Calculated properties

DFT (LDA) run on La2NiRhGe6 (space group Amm2) finished: density of states N(E) averaged over approximately E_F ± 0.4 eV = 0.333 states/eV per atom
WC run on cubic Ba2BiO6Ta finished: calculated band gap = 2.6 eV [experimental value: Ba2BiO6Ta (R-3): band gap = 3.2 eV (film, 40 nm, optical absorption)]
vdW-DF run on cubic Al2Cd (space group Fm-3m) finished: formation energy from the elements = 0.2 eV/atom
MACE-MPA-0 (machine-learned potential) run on In2GeO (space group I-42d) (remark: without LO-TO splitting) finished: top zone-centre optical mode = 288 cm^-1